Calculated properties

ordered ZrSSe₀.₅Te₀.₅ (No. 156) | HSE06+D3(BJ) | elastic stiffness c33 59.16 GPa | elastic stiffness c44 17.72 GPa | polycrystalline Poisson's ratio ν (Hill average) 0.216
Bi₂VSbO₈ (No. 82), 5 GPa | HSE06 hybrid DFT | theoretical min. direct gap 3.606 eV
PdNb2S4Te2 (C2/m) | rVV10 | E_form -0.8 eV atom⁻¹
CrB-type YGe, -1.2% uniaxial deformation along [100] | r2SCAN meta-GGA (remark: without LO-TO splitting) | highest Γ-point phonon frequency 210 cm⁻¹
Sr2MnI6 (P-31m) | DFT-LDA (remark: doubtful: it includes the strain energy of another functional's geometry) | E_form -1.5 eV atom⁻¹
Ba₄AsSe₂Br (No. 10) | PET-MAD-S 1.6+D3(BJ) (machine-learned potential) | V/N 37 Å^3/atom
full-Heusler MnPd₂Sn | DFT-LDA | electronic density of states near the Fermi level (within about 0.2 eV) 0.518 states/eV per atom | mean Fermi speed 5.771 10⁵ m/s | spin polarisation near the Fermi level -22.69 % | highest spin moment of any atom 3.781 μB [measured: ordered moment = 4.23 μB (for Mn, magnetic and neutron diffraction study)]
In₂GeS (No. 166), lattice fixed to that of In₂SiS | HSE03 | electronic density of states near the Fermi level (within about 0.2 eV) 0.350 states/eV per atom | mean Fermi speed 9.104 10⁵ m/s
B3AlN3As (Cm) | DFT (PBEsol) | E_form -0.6 eV atom⁻¹
ordered In₀.₅Al₀.₅Sb (No. 156), +4.5% isotropic strain within the (112̄0) plane | HSE12s | theoretical bandgap energy 0.2 eV
ordered Cd₂Se₀.₅S₀.₅Po (No. 82) | optB88-vdW | V/N 34 Å^3/atom
MnRhPtSn (No. 216) | r2SCAN meta-GGA | E_form -0.5 eV atom⁻¹
CsLiS (No. 129) | DFT (PBEsol) | V/N 25 Å^3/atom
NiCu₂In₄ (No. 166) | HSE06 hybrid DFT | electronic density of states near the Fermi level (within about 0.2 eV) 0.362 states/eV per atom
magnesium telluride (MgTe) (No. 225) | TASK | theoretical bandgap energy 2.4 eV [measured: MgTe (phase not stated): band gap = 3.49 eV]
Mg3ZnO4 (C2/m), -0.75% biaxial strain in the (100) plane | r2SCAN meta-GGA | unit-cell parameter a 9.914 Å | b 2.961 Å | lattice constant c 5.124 Å | mass per unit volume 4.535 g/cc | mean nearest-neighbour (NN) spacing 2.091 Å | shortest bond length from O to its first coordination sphere 2.082 Å